half-Heusler LiZnN, (110) in-plane biaxial strain of +1.6%, no out-of-plane cell relaxation by HSE06@PBE => calculated direct band gap 1.704 eV [experimental value: unstrained LiZnN (F-43m): band gap = 1.91 eV (at an unstated temperature)]
In$_6$P$_3$As$_2$Sb (P$\bar{4}$m2), under uniaxial strain of -2.4% in the [110] direction by GFN1-xTB (tight binding) => volume per atom 28 Å^3/atom
ordered Cd$_{0.25}$Mg$_{0.75}$O (Cm), [010]–[001] shear strain: +5.4% by WC => calculated bandgap energy 1.7 eV
rutile HfO$_2$, (001) in-plane biaxial strain of +1.6%, no out-of-plane cell relaxation by LDA => direction-averaged hole mass m$_h$ (harmonic mean) 2.003 m0, strain-induced change in total energy 8.660 meV atom⁻¹, average in-plane normal stress (+ tensile, − compressive) 7.484 GPa